When unstrained Fe2AlB2 (Cmmm) is measured, the band gap is 0 eV (metallic, no gap). Within SCAN, Fe2AlB2 [Cmmm] (+3.6% uniaxial strain along [100], other dimensions held) is found to have a calculated band gap of 0.0 eV. monoclinic Pd2TeSeO6 [Cm] (-1% uniaxial strain parallel to [010]) was studied in rVV10, where its calculated band gap equals 0.9 eV. tetragonal Ni8B3C [P422] (+2.4% biaxial (110) strain at constant perpendicular cell length) was studied in HISS, where its calculated band gap equals 0.0 eV. rhombohedral C4Cl3CoO4Si [R3] (+0.75% uniaxial strain parallel to [11-20]) was studied in r2SCAN+D3(BJ), where its calculated band gap equals 4.1 eV. PdGe2 [Cmce] (+4.5% uniaxial strain along [001]) was studied in r2SCAN+SOC, where its calculated band gap equals 0.0 eV. triclinic HfNbTaTiC4 [P-1] (-2.4% equibiaxial strain in (100)) was studied in r2SCAN+SOC, where its calculated band gap equals 0.0 eV. trigonal TiPt2S2Se4 [P3m1] (P = 0.5 GPa) was studied in r2SCAN+rVV10, where its calculated band gap equals 0.0 eV. Measurements on Cu2CdGeSe4 (I-42m) find a band gap of 1.29 eV (300 K). stannite Cu2CdGeSe4 [I-42m] was studied in rSCAN (remark: doubtful: the gap is so narrow that the bands may be crossed or inverted), where its calculated band gap equals 0.1 eV.